formula	symmetry	system	functional	result	experimental value
NbSiAs	P4/nmm, No. 129	(001) biaxial strain, ε = -3.6%	PET-OMat-S (machine-learned potential)	volume 16 Å³/atom	unstrained NbSiAs (P4/nmm): volume 16.04 Å³/atom (diffraction)
rhombohedral Al4C3	-	(0001) biaxial strain, ε = -0.5%	GGA-PBEsol	K_0 171 GPa	unstrained Al4C3 (R-3m): bulk modulus 233 GPa